Simulation summary

- paraelectric LiNbO3: GW (G0W0@PBE) theoretical smallest valence-to-conduction band gap at the same k-point 3.853 eV; vs experiment: LiNbO3 (R3c): smallest direct gap = 3.9 eV (single crystal, 298 K, direct transition)
- ordered MoSe1.5Te0.5 in #156: PBE0 theoretical smallest valence-to-conduction band gap at the same k-point 2.136 eV; vs experiment: MoSe1.5Te0.5 (alloy, P63/mmc): optical gap = 1.42 eV (1 layer, photoluminescence peak)
- ordered Mg0.25Cd0.25Zn0.5O in #38, +2.4% biaxial strain parallel to (001): GW (G0W0@PBEsol) theoretical smallest valence-to-conduction band gap at the same k-point 1.614 eV
- rutile HfO2, +1% axial strain in the [110] direction: GLLB-SC theoretical smallest valence-to-conduction band gap at the same k-point 6.894 eV; vs experiment: unstrained HfO2 (monoclinic, P21/c): smallest direct gap = 5.61 eV (powder, 300 K, diffuse reflectance)